{"compound": "SnSiO₄", "space_group": "Cmmm", "method": "SevenNet-0+D3(BJ) (machine-learned potential)", "volume [Å³/atom]": 10.1}
{"compound": "niobium monocarbide", "space_group": "P6₃/mmc", "method": "MACE-MPA-0 (machine-learned potential)", "volume [Å³/atom]": 13.2, "experiment": "NbC (Fm-3m): volume = 11.16 Å³/atom (diffraction)"}
{"compound": "In₆As₃Sb₂P", "space_group": "P31m", "method": "PBE+D3", "volume [Å³/atom]": 30.9}
{"compound": "Mg₂SeS", "space_group": "P4/mmm", "method": "DFT-PBE", "volume [Å³/atom]": 19.4}
{"compound": "HfNiSi4", "space_group": "R-3m", "method": "PET-OMAD-S (machine-learned potential)", "volume [Å³/atom]": 15.3}
{"compound": "half-Heusler MgCuSn", "method": "PET-MAD-S 1.6 (machine-learned potential)", "volume [Å³/atom]": 19.7, "experiment": "volume = 20.09 Å³/atom (diffraction)"}
{"compound": "Zn3CdS2Se2", "space_group": "Fmm2", "method": "PET-OMat-S (machine-learned potential)", "volume [Å³/atom]": 23.3}
{"compound": "cubic tungsten(VI) oxide", "method": "DFT (LDA)", "volume [Å³/atom]": 13.6, "experiment": "WO3 (P21/c): volume = 13.24 Å³/atom (diffraction)"}
{"compound": "TiNbB₂", "space_group": "Amm2", "method": "DFT-PBEsol", "volume [Å³/atom]": 10.8}
{"compound": "SnSi₂Ge₃", "space_group": "I4̄m2", "method": "DFT-PBEsol", "volume [Å³/atom]": 23.6}
{"compound": "Co2Cu2Al", "space_group": "Imm2", "method": "EAM (force field)", "remark": "doubtful: it relaxed to a cell whose proportions differ from the given one's by over 8%", "volume [Å³/atom]": 12.5}
{"compound": "CsRbO₂", "space_group": "Imm2", "method": "MACE-MPA-0 (machine-learned potential)", "volume [Å³/atom]": 25.9}
{"compound": "spinel cadmium indate", "method": "DFT-PBEsol", "volume [Å³/atom]": 13.9, "experiment": "volume = 13.75 Å³/atom (diffraction)"}
{"compound": "RbBC₇", "space_group": "Amm2", "method": "PET-OMat-S (machine-learned potential)", "volume [Å³/atom]": 14.2}
{"compound": "AgAuSSe", "space_group": "R3m", "method": "DFT (LDA)", "volume [Å³/atom]": 22.6}
{"compound": "Li₈SnWO₈", "space_group": "P1̄", "method": "DFT-PBE", "volume [Å³/atom]": 11.1}
{"compound": "HfZrN₂", "space_group": "P6̄m2", "method": "DFT (LDA)", "volume [Å³/atom]": 11.4}
{"compound": "Y₂Al₃As₂", "space_group": "C2/m", "method": "PET-MAD-S 1.6 (machine-learned potential)", "volume [Å³/atom]": 20.3}
{"compound": "RuCuAl₄", "space_group": "I422", "method": "PET-OMat-S (machine-learned potential)", "volume [Å³/atom]": 15.7}
{"compound": "RuNiGe₂", "space_group": "Pmn2₁", "method": "DFT-PBE", "volume [Å³/atom]": 14.7}
{"compound": "Ta₃Nb₂", "space_group": "C2/m", "method": "MACE-MPA-0 (machine-learned potential)", "volume [Å³/atom]": 18.3}
{"compound": "In₂PAs", "space_group": "P4̄m2", "method": "DFT-PBEsol", "volume [Å³/atom]": 26.6}
{"compound": "PdFe", "space_group": "R-3m", "method": "SevenNet-0 (machine-learned potential)", "volume [Å³/atom]": 13.8}
{"compound": "SrAlSiH", "space_group": "P3m1", "method": "PET-OMat-S (machine-learned potential)", "volume [Å³/atom]": 19.1}